We ran revPBE on orthorhombic indium copper oxide (InCu₃O₂) (Pmma) and found that its E_form is -0.3 eV atom⁻¹.
When tetragonal copper manganese antimonide (CuMnSb) (I4̄m2) is calculated with SevenNet-0 (machine-learned potential), the E_form is 0.1 eV atom⁻¹.
When monoclinic lutetium orthoniobate (LuNbO₄) (P2/c) is calculated with MACE-MPA-0 (machine-learned potential), the E_form is -3.3 eV atom⁻¹.
When AgLiTa2S6 (Cmmm) is calculated with DFT-r2SCAN, the E_form is -0.8 eV atom⁻¹.
We ran MACE-MPA-0 (machine-learned potential) on hexagonal W₃SnSe₆Te₂ (P6̄m2) (remark: doubtful: it includes the strain energy of another functional's geometry) and found that its E_form is -0.3 eV atom⁻¹.
When tetragonal MnFePtNi₉ intermetallic (P4mm) is calculated with DFT-PBE, the E_form is -0.1 eV atom⁻¹.
When monoclinic Ge₂BiSb₃Te₈ (Pm) is calculated with DFT (LDA) (remark: doubtful: it includes the strain energy of another functional's geometry), the E_form is 0.0 eV atom⁻¹.
When tetragonal barium zirconium tin oxide (Ba₂ZrSnO₆) (P4/mmm) is calculated with DFT-r2SCAN (remark: doubtful: it includes the strain energy of another functional's geometry), the E_form is -3.1 eV atom⁻¹.
When rock-salt ScP (Fm-3m) is calculated with PET-OMAD-S (machine-learned potential), the E_form is -1.6 eV atom⁻¹. In the lab, it shows a formation enthalpy of -343 kJ/mol (298 K, Knudsen effusion at 1767-2209 K).
When Sc3AlB2N6 (Amm2) is calculated with rev-vdW-DF2, the E_form is -0.8 eV atom⁻¹.
We ran MACE-MPA-0 (machine-learned potential) on MgHgSeTe (R3m) and found that its E_form is -0.6 eV atom⁻¹.
We ran LAK on trigonal silver lithium copper telluride (AgLiCu₂Te₂) (P3̄m1) (remark: doubtful: it includes the strain energy of another functional's geometry) and found that its E_form is -0.2 eV atom⁻¹.
We ran DFT-PBE on rhombohedral indium gallium phosphide (In₂Ga₃P₅) (R3m) (remark: doubtful: it includes the strain energy of another functional's geometry) and found that its E_form is -0.3 eV atom⁻¹.
When cubic titanium(II) oxide (TiO) (Pm3̄m) is calculated with DFT-PBEsol, the E_form is -2.6 eV atom⁻¹. In experiments on TiO (phase not stated), the formation enthalpy is -519.7 kJ/mol, or -2.693 eV/atom (298 K).
When trigonal tantalum vanadium carbide (Ta₂VC₃) (P3̄m1) is calculated with WC (remark: doubtful: it includes the strain energy of another functional's geometry), the E_form is -0.6 eV atom⁻¹.
We ran PET-OMat-S (machine-learned potential) on hexagonal Laves phase CaMg₂ and found that its E_form is -0.1 eV atom⁻¹. In experiments on it, the formation enthalpy is -0.139 eV/atom (Laves phase, 298 K, Sn solution calorimetry).
When trigonal zinc mercury sulfide (Zn₅HgS₆) (P3m1) is calculated with DFT (LDA), the E_form is -0.8 eV atom⁻¹.
When LiIn3 (P63/mmc) is calculated with PET-OMat-S (machine-learned potential), the E_form is -0.1 eV atom⁻¹.
When WMoTe4 (P-6m2) is calculated with rVV10, the E_form is -0.1 eV atom⁻¹.
We ran LAK on monoclinic TiSi₃O₈ (C2/m) (remark: doubtful: it includes the strain energy of another functional's geometry) and found that its E_form is -2.9 eV atom⁻¹.
When Sn4Si3C (P3m1) is calculated with MS2, the E_form is 0.7 eV atom⁻¹.
We ran DFT-PBE on MgTiNi (P6222) and found that its E_form is -0.2 eV atom⁻¹.
We ran PET-OMat-S (machine-learned potential) on cubic InPb₃ intermetallic (Fm3̄m) and found that its E_form is 0.0 eV atom⁻¹.
We ran DFT (LDA) on orthorhombic cesium sodium sulfide (CsNa₅S₆) (Amm2) and found that its E_form is -0.9 eV atom⁻¹.
When rhombohedral Tb₂Fe₅Zn₂ intermetallic (R3̄m) is calculated with DFT-PBE, the E_form is -0.1 eV atom⁻¹.
We ran DFT-PBEsol on Sc3AlN4 (C2/m) (remark: doubtful: it includes the strain energy of another functional's geometry) and found that its E_form is -1.8 eV atom⁻¹.
We ran SevenNet-l3i5+D3(BJ) (machine-learned potential) on triclinic ZrSn₂Si₃O₁₂ (P1) and found that its E_form is -2.4 eV atom⁻¹.
We ran PET-OMAD-S+D3(BJ) (machine-learned potential) on NaGaBr4 (Cmcm) and found that its E_form is -1.3 eV atom⁻¹.
When monoclinic titanium molybdenum nitride (TiMo₃N₄) (C2/m) is calculated with DFT-r2SCAN, the E_form is -0.8 eV atom⁻¹.
When rhombohedral Zn₇S₄Se₃ (R3m) (ordered, space group R3m, 14% unlike pairs) is calculated with DFT-PBEsol, the E_form is -0.7 eV atom⁻¹.
When monoclinic Bi₄O₄SeTe (C2/m) is calculated with DFT-PBE, the E_form is -0.9 eV atom⁻¹.
When a sheet of Hf2S3Se is calculated with DFT-r2SCAN, the E_form is -1.7 eV atom⁻¹.